Calculated properties

Within DFT (r2SCAN), the Cs2CrTe2(100) surface in #72 is found to have a specific surface energy of 0.2 J/m².
Within DFT-PBEsol, AlWO4 in #31 is found to have a mean atomic volume of 11 Å3/atom. In the lab, AlWO4 (C2/m) shows a volume of 9.78 Å³/atom (diffraction).
Within DFT (r2SCAN), TiNiPd2 in Cmcm is found to have a current spin polarisation (positive for majority spin) of 0.00 %, a minimum directional plasma frequency of 1.93 eV, a ħω_p (largest principal component) of 2.36 eV, a ρ0λ of 43.5 10⁻¹⁶ Ω m², a resistivity × electron MFP, best axis of 29.3 10⁻¹⁶ Ω m² and a ρ × λ (worst-case axis) of 65.0 10⁻¹⁶ Ω m².
Within DFT (r2SCAN), the (120) surface of HfTa8MoGa2 in Cccm is found to have a specific surface energy of 2.5 J/m².
Within Boltzmann equation in r²SCAN+U, SrMoO4 (strontium molybdate(VI)) in #14 (temperature: 300) is found to have a r2SCAN+U BTE lattice thermal conductivity κ_lat at 300 K, averaged over x, y and z of 1.12 W/mK, a r2SCAN+U BTE phonon thermal conductivity κph in the direction of poorest heat conduction at 300 K of 0.90 W/mK, a ratio of maximum to minimum directional lattice thermal conductivity at 300 K from the Boltzmann transport equation with r2SCAN+U of 1.44, a mean phonon Γ/ω (r2SCAN+U, 300 K) of 4.4 % and a r2SCAN+U coherence fraction κC/(κP + κC) at 300 K of 45 %. As measured, SrMoO4 (scheelite, I41/a) has a thermal conductivity of 0.04 W/(cm K) (single crystal, along a).
Within r²SCAN, from the optical spectrum, In9O8 in #225 is found to have an ωp,intra of 2.47 eV.
TiV2O7 in #5 was studied in r²SCAN+U (remark: without LO-TO splitting), where its top zone-centre optical mode equals 1073 cm^-1.
Within HSE06+D3, Cu2CdGeO4 in P2/m is found to have a computed energy band gap of 1.9 eV.
the HgAl2SiAs4(103) surface in #121 was studied in DFT (r2SCAN), where its specific surface energy equals 0.8 J/m².
Na3NbO4 (trisodium niobate) in #13 was studied in hybrid DFT (HSE06), where its computed energy band gap equals 5.6 eV.
CdIn2SnP4 in #82 was studied in r²SCAN+rVV10, where its crystallographic density Dx equals 4.79 g/cm3, its formation energy ΔEcp relative to the most competing phases equals 7 meV per atom and its atomization energy per atom equals 3.29 eV atom⁻¹.
Within DFT (r2SCAN), Y3AlH in #221 is found to have a magnetic moment of 0.4 μB per atom.
Within r²SCAN+rVV10, Pt3S4 in Fmmm is found to have a magnetic moment of 0.0 μB per atom.
Within r²SCAN's bands fitted to HSE06's (with spin-orbit coupling), alpha-stannous telluride (temperature: 300, bands: hse06, carriers: holes, doping: 19) is found to have a HSE06+SOC band gap of the bands used of 0.39 eV.
Bi2SnS4 in #166 was studied in DFT (r2SCAN), where its computed smallest valence-to-conduction band separation at the same k-point equals 1.07 eV.
the LiLuMo3O8(10-12) surface in #186 was studied in DFT (r2SCAN) (remark: may be polar), where its specific surface energy equals 1.5 J/m².
Within DFT (r2SCAN), LiYAlVN4 in #82 is found to have a magnetic moment of 0.0 μB per atom.
Within r²SCAN+rVV10, CdI2-type SiS2 in P-3m1 is found to have a formation enthalpy of -0.7 eV atom⁻¹. In the lab, SiS2 (Ibam) shows a formation enthalpy of -250 kJ/mol (298 K, thermochemical tables).
Ni3MoO6 in #146 was studied in r²SCAN+U, where its mean atomic volume equals 10 Å3/atom.
Li6BaBi2Te in #160 (temperature: 600, bands: hse06, carriers: electrons, doping: 19) was studied in strained cells' levels (r²SCAN, without spin-orbit coupling), where its electron deformation potential equals 1.9 eV.
Within DFT (r2SCAN), Hf2TiO6 in #60 is found to have an electronic contribution to the dielectric constant of 5.04, a min ω_opt(Γ) of 64 cm^-1 and a highest phonon frequency at Γ with the non-analytical term correction of 821 cm^-1.
Ca2Cu2OI5 in C2/m was studied in r²SCAN+rVV10, where its formation enthalpy equals -1.2 eV atom⁻¹.
Within r²SCAN+U, W3Si2O13 in #157 is found to have a static dielectric constant ε0 of 12.
Within strained cells' levels (r²SCAN, without spin-orbit coupling), AuAlTe2 in Ibam (temperature: 900, bands: hse06, carriers: electrons, doping: 19) is found to have an electron deformation potential of 0.6 eV.
Mg3VO4 in #65 (temperature: 300, grain: 20) was studied in Boltzmann equation in r²SCAN+U (remark: without scattering by spins), where its r2SCAN+U BTE lattice thermal conductivity κ_lat at 300 K, averaged over x, y and z equals 31.03 W/mK, its r2SCAN+U BTE phonon thermal conductivity κph in the direction of poorest heat conduction at 300 K equals 27.56 W/mK, its ratio of maximum to minimum directional lattice thermal conductivity at 300 K from the Boltzmann transport equation with r2SCAN+U equals 1.26 and its r2SCAN+U direction-averaged lattice thermal conductivity κL for 20 nm grains at 300 K equals 10.8 W/mK.
Cd3O2Se in #63 was studied in r²SCAN+rVV10, where its mean atomic volume equals 17 Å3/atom.
CoB (cobalt monoboride) in #62 was studied in r²SCAN, at 300 K with vibrations, where its mean atomic volume at T = 300 K (r²SCAN, lattice vibrations included) equals 7.64 Å3/atom. As measured, CoB (Pnma) has a volume of 7.86 Å³/atom (diffraction).
Within DFT (r2SCAN), Sc2O3 (scandium sesquioxide) in #60 (temperature: 300) is found to have a phonon thermal conductivity along the c axis at 300 K from r2SCAN Boltzmann transport calculations of 8.96 W/mK. Experiment gives Sc2O3 (bixbyite, Ia-3) a thermal conductivity of 16.5 W/(m K) (303 K, undoped).
MoF3 (molybdenum(III) fluoride) in #221 was studied in r²SCAN+U, where its computed energy band gap equals 4.1 eV.
ScHf7Os8 in #221 (spin-orbit: if heavy) was studied in the bands' velocities (r²SCAN, with PBEsol's spin-orbit correction), where its unscreened plasma frequency ωp from the r²SCAN functional equals 4.20 eV.
Within DFT (r2SCAN), MgZn2Sb3 in #14 is found to have a crystallographic density Dx of 5.38 g/cm3, a formation energy ΔEcp relative to the most competing phases of 45 meV per atom and an atomization energy per atom of 2.20 eV atom⁻¹.
Within DFT (r2SCAN), PrNiSbO6 in #149 (remark: 4f levels left out) is found to have a computed energy band gap of 1.6 eV.